Q: What does PET-OMat-S (machine-learned potential) give for ZrTa₂C (No. 194)?
A: The atomic volume is 16.3 Å³/atom.

Q: What does DFT-PBEsol give for Nb2W2O11 (R-3m) (remark: doubtful: it includes the strain energy of another functional's geometry)?
A: The formation energy per atom is -2.39 eV per atom.

Task: estimate the rVV10 result for SnC₂N₂Se₂ (No. 2) (in the SnC₂N₂S₂ lattice).
Answer: lowest optical phonon frequency at Γ (imaginary shown as negative) 39.62 1/cm

Q: What does DFT-r2SCAN give for Ca₂PdAu (No. 225)?
A: The elastic stiffness coefficient c44 is 26.27 GPa, the polycrystalline Poisson's ratio ν (Hill average) is 0.313, the polycrystalline longitudinal sound velocity is 3.594 km/s, the transverse sound velocity v_t of the polycrystalline aggregate is 1.876 km/s and the Debye temperature from elastic wave velocities is 220.8 K.

Q: What does evGW0@r2SCAN give for Mg5Se4Te (R3m)?
A: The computed minimum direct energy gap is 3.312 eV.

Task: estimate the SCAN result for Al2PSb (P3m1) (at 4 GPa).
Answer: computed energy gap 0.75 eV

Q: What does DFT-HSE06 give for stannite Cu₂CdSnS₄ (-1.2% axial strain in the [001] direction)?
A: The atomic volume is 21.5 Å³/atom.

Task: estimate the PET-OMAD-S (machine-learned potential) result for BeCdSeTe (No. 24).
Answer: atomic volume 24.5 Å³/atom

Q: What does DFT-HSE06 give for alpha-B (R-3m) (+2.25% uniaxial strain along [11-20])?
A: The computed energy gap is 2.19 eV.
In the lab, unstrained B (phase not stated) shows a band gap of 1.56 eV (indirect, extrapolated to 0 K, optical absorption).

Task: estimate the DFT (LDA) result for FeCo₂Pt (No. 123).
Answer: formation energy per atom -0.06 eV per atom

Task: estimate the SevenNet-l3i5 (machine-learned potential) result for Sb₃As (No. 166).
Answer: lowest optical phonon frequency at Γ (imaginary shown as negative) 47.51 1/cm

Q: What does MACE-MPA-0 (machine-learned potential) give for W₅TiN₆ (No. 187)?
A: The formation energy per atom is -0.48 eV per atom.

Q: What does MS2 give for Ru3ZrSi2 (P-3m1) (remark: doubtful: it includes the strain energy of another functional's geometry)?
A: The RuSi–RuZr mixing energy (Pm3̄m endmembers as reference) is -46.43 meV per atom.

Q: What does DD-RSH-CAM give for Ta₂O₅ (No. 59) (in the V₂O₅ lattice)?
A: The computed minimum direct energy gap is 5.559 eV.
In experiments on unstrained Ta2O5 (Amm2), the band gap is 4.0 eV (powder, diffuse reflectance).

Task: estimate the PET-OMat-S (machine-learned potential) result for In₂GeS (No. 166).
Answer: formation energy per atom -0.12 eV per atom

Task: estimate the DFT-HSE06 result for BaPbS₂ (No. 6).
Answer: formation energy per atom -1.43 eV per atom